| Formula | Space group | Case | observed | Theory | Remark | Result |
|---|---|---|---|---|---|---|
| tetragonal ordered CdS0.2Se0.8 | I-4m2 | (100)-oriented surface, 8.5 Å thin film | - | r2SCAN meta-GGA | - | calculated E_gap 1.81 eV |
| orthorhombic zirconium cobalt germanide (Zr3CoGe2) | Pnma | (100)-oriented surface, 10.6 Å thin film | - | vdW-DF-cx | doubtful: it includes the strain energy of another functional's geometry | surface formation energy 1.94 J/m² |
| orthorhombic intermetallic ScIrGa2 | Cmcm | - | - | r²SCAN+rVV10 | - | formation energy -0.80 eV/atom |
| AgSn2Bi | Cmcm | (001) surface, 4.3 Å film | - | r2SCAN meta-GGA | - | electron work function 4.51 eV |
| hexagonal calcium nickel arsenide (Ca6NiAs2) | P-62m | - | - | DFT-LDA | - | electronic DOS in a window of about ±0.2 eV centered on the Fermi energy 0.624 states/eV per atom |
| Hf2B3 | Cmcm | (100) surface, 3.4 Å film | - | DFT (PBEsol) | - | surface formation energy 3.44 J/m² |
| MgCdSeTe | Cc | neutral Cd vacancy, 32-atom cell, from the pure elements | - | DFT (PBEsol) | - | defect formation energy 2.80 eV |
| CuIn2Sb2 | P21/c | (001) surface, 11.2 Å film | - | HISS+SOC | - | calculated E_gap 0.00 eV |
| orthorhombic platinum palladium nickel silicide (Pt3PdNi2Si6) | Pmm2 | - | - | optB86b-vdW | - | electronic DOS in a window of about ±0.4 eV centered on the Fermi energy 0.274 states/eV per atom |
| tetragonal manganese iron selenide (MnFe3Se4) | P-42m | Te_{Se} defect, sublattice concentration 1/16 | - | DFT (PBEsol) | - | electronic DOS in a window of about ±0.4 eV centered on the Fermi energy 0.970 states/eV per atom; spin polarization ratio near the Fermi energy -26.98 %; net μ_spin per cell 0.911 μ_B; largest single-site spin moment (m_max) 2.308 μ_B |
| cubic silver (Ag) | Im-3m | - | Ag (Fm-3m): volume 17.05 Å³/atom (293 K, diffraction) | DFT (PBEsol) | - | V/N 16.8 A^3/atom |
| cubic zirconium tin oxide (Zr3SnO8) | P-43m | - | - | Hartree-Fock | - | calculated E_gap 14.55 eV |
| tetragonal intermetallic TaMo3 | P4/mmm | V_{Mo}^0 defect (site 1 of 4), Ta-rich environment, 32 atoms per supercell | - | r2SCAN meta-GGA | - | defect formation energy 3.47 eV |
| orthorhombic intermetallic Ag2AuSn | Cmcm | - | - | PET-OMat-S (machine-learned potential) | - | bulk modulus K 77 GPa |
| monoclinic tin tungsten molybdenum sulfide (SnWMoS6) | Cm | - | - | HSE06+D3 | - | calculated E_gap 1.02 eV |
| rhombohedral calcium titanium oxide (CaTi4O8) | R-3m | N_{O} defect (site 2 of 2), 3.12% N doping | - | r2SCAN meta-GGA | - | electronic DOS in a window of about ±0.4 eV centered on the Fermi energy 0.488 states/eV per atom |